Calculations on BiMgTaO<sub>6</sub> [P4<sub>2</sub>nm, no. 102] with HSE06 yield a calculated smallest valence-to-conduction band separation at the same k-point of 2.65 eV and a calculated fundamental gap including spin–orbit effects of 2.70 eV.
Calculations on Ca<sub>5</sub>TeSe<sub>4</sub> [R-3m, no. 166] with HSE06 yield a calculated smallest valence-to-conduction band separation at the same k-point of 3.12 eV and a calculated fundamental gap including spin–orbit effects of 1.96 eV.
Calculations on AgCd<sub>2</sub>InSe<sub>4</sub> [I-42m, no. 121] with HSE06+D3 yield a calculated smallest valence-to-conduction band separation at the same k-point of 1.25 eV, a calculated fundamental gap including spin–orbit effects of 1.17 eV, a calculated density of 5.80 g/cm³ and a decomposition energy ΔE<sub>d</sub> (compound minus competing phases) of 1 meV/atom.
With HSE06, we obtain for Cs<sub>4</sub>AuI<sub>3</sub> [P4/mmm, no. 123] a calculated smallest valence-to-conduction band separation at the same k-point of 3.37 eV.
In experiments on ReSeS (alloy, P-1), the optical gap is 1.39 eV (exciton peak in optical absorption). With HSE06, we obtain for ReSeS [F-43m, no. 216] a calculated smallest valence-to-conduction band separation at the same k-point of 1.67 eV.
Calculations on PbPoO<sub>3</sub> [P2<sub>1</sub>/c, no. 14] with HSE06 yield a calculated smallest valence-to-conduction band separation at the same k-point of 3.26 eV.
With r2SCAN, we obtain for Zn<sub>3</sub>Be<sub>4</sub>O<sub>7</sub> [P6<sub>3</sub>, no. 173] a calculated smallest valence-to-conduction band separation at the same k-point of 3.84 eV.
Calculations on Sr3Bi2Si3S12 [Ia-3d] with HSE06 yield a calculated smallest valence-to-conduction band separation at the same k-point of 2.17 eV and a calculated fundamental gap including spin–orbit effects of 1.84 eV.
Calculations on LiSiSe2 [P2/m] with HSE06 yield a calculated smallest valence-to-conduction band separation at the same k-point of 2.04 eV and a calculated fundamental gap including spin–orbit effects of 1.98 eV.
Calculations on Li2ScHfN3 [R3m] with r2SCANh yield a calculated smallest valence-to-conduction band separation at the same k-point of 3.23 eV, a calculated fundamental gap including spin–orbit effects of 2.41 eV, a calculated density of 6.42 g/cm³ and a decomposition energy ΔE<sub>d</sub> (compound minus competing phases) of 25 meV/atom.
Calculations on C<sub>8</sub>H [P-3m1, no. 164] with HSE06 yield a calculated smallest valence-to-conduction band separation at the same k-point of 4.80 eV.
Calculations on NaCaSb [P4/nmm, no. 129] with HSE06 yield a calculated smallest valence-to-conduction band separation at the same k-point of 1.96 eV.
With HSE06, we obtain for CaLaAlGeO6 [R3] a calculated smallest valence-to-conduction band separation at the same k-point of 5.84 eV.
With HSE06, we obtain for Cs<sub>2</sub>MgSnS<sub>4</sub> [C2, no. 5] a calculated smallest valence-to-conduction band separation at the same k-point of 3.72 eV.
When ZnTiO3 (R-3) is measured, the band gap is 3.1 eV. With HSE06, we obtain for ilmenite-type ZnTiO3 [R-3] a calculated smallest valence-to-conduction band separation at the same k-point of 4.79 eV.
With HSE06, we obtain for TlNbO<sub>4</sub> [P2/c, no. 13] a calculated smallest valence-to-conduction band separation at the same k-point of 3.78 eV, a calculated density of 7.88 g/cm³ and a decomposition energy ΔE<sub>d</sub> (compound minus competing phases) of -18 meV/atom.
Calculations on Li2FeCrO4 [C2/m] with HSE06 yield a calculated smallest valence-to-conduction band separation at the same k-point of 2.58 eV, a calculated density of 4.35 g/cm³ and a decomposition energy ΔE<sub>d</sub> (compound minus competing phases) of 17 meV/atom.
Experiment gives LaNbO4 (C2/c) a band gap of 4.35 eV (monoclinic fergusonite, powder, UV-vis diffuse reflectance). Calculations on m-LaNbO<sub>4</sub> with HSE06 yield a calculated smallest valence-to-conduction band separation at the same k-point of 5.43 eV.
With HSE06, we obtain for calcite-type ScBO<sub>3</sub> a calculated smallest valence-to-conduction band separation at the same k-point of 6.30 eV.
Calculations on OsSbAs [Pmn21] with HSE06 yield a calculated smallest valence-to-conduction band separation at the same k-point of 1.54 eV and a calculated fundamental gap including spin–orbit effects of 1.01 eV.
Calculations on AgAlP2S6 [C2] with HSE06 yield a calculated smallest valence-to-conduction band separation at the same k-point of 3.17 eV.
Calculations on Na<sub>3</sub>LiMg(SO<sub>4</sub>)<sub>3</sub> [Ia-3, no. 206] with HSE06 yield a calculated smallest valence-to-conduction band separation at the same k-point of 7.40 eV.
Experimentally, LaIn3S6 (orthorhombic, Pbam) has a density of 4.1 g/cm³ (directly measured density). With HSE06, we obtain for LaIn<sub>3</sub>S<sub>6</sub> [P2<sub>1</sub>/m, no. 11] a calculated smallest valence-to-conduction band separation at the same k-point of 2.02 eV, a calculated fundamental gap including spin–orbit effects of 1.97 eV, a calculated density of 4.99 g/cm³ and a decomposition energy ΔE<sub>d</sub> (compound minus competing phases) of 44 meV/atom.
Calculations on ZnSi<sub>2</sub>N<sub>2</sub> [P-3m1, no. 164] with HSE06 yield a calculated smallest valence-to-conduction band separation at the same k-point of 1.39 eV.
With HSE06, we obtain for Sr3SbAs [Pnma] a calculated smallest valence-to-conduction band separation at the same k-point of 1.47 eV and a calculated fundamental gap including spin–orbit effects of 1.39 eV.
With HSE06, we obtain for BeGa<sub>2</sub>SiAs<sub>4</sub> [I-4, no. 82] a calculated smallest valence-to-conduction band separation at the same k-point of 1.83 eV and a calculated fundamental gap including spin–orbit effects of 1.58 eV.
Experiment gives V2O3 (R-3c) a density of 4.87 g/cm³ (293 K). Experiment gives V2O3 (monoclinic, C2/c) an optical gap of 0.66 eV (low-temperature insulating phase). With r2SCANh, we obtain for corundum-type V<sub>2</sub>O<sub>3</sub> a calculated smallest valence-to-conduction band separation at the same k-point of 1.51 eV and a calculated density of 4.96 g/cm³.
Calculations on CrPO<sub>4</sub> [C2/m, no. 12] with HSE06 yield a calculated smallest valence-to-conduction band separation at the same k-point of 4.21 eV.
With HSE06+D3, we obtain for MgAl<sub>2</sub>Se<sub>4</sub> [R-3m, no. 166] a calculated smallest valence-to-conduction band separation at the same k-point of 2.21 eV and a calculated density of 4.09 g/cm³.
Calculations on NaRhS<sub>2</sub> [R-3m, no. 166] with r2SCAN yield a calculated smallest valence-to-conduction band separation at the same k-point of 1.31 eV and a calculated fundamental gap including spin–orbit effects of 1.17 eV.
With HSE06, we obtain for Sr<sub>5</sub>TeSe<sub>4</sub> [R-3m, no. 166] a calculated smallest valence-to-conduction band separation at the same k-point of 3.11 eV and a calculated fundamental gap including spin–orbit effects of 2.22 eV.
With HSE06, we obtain for TlCa<sub>2</sub>V<sub>3</sub>O<sub>10</sub> [P2<sub>1</sub>/m, no. 11] a calculated smallest valence-to-conduction band separation at the same k-point of 4.15 eV, a calculated density of 3.91 g/cm³ and a decomposition energy ΔE<sub>d</sub> (compound minus competing phases) of -13 meV/atom.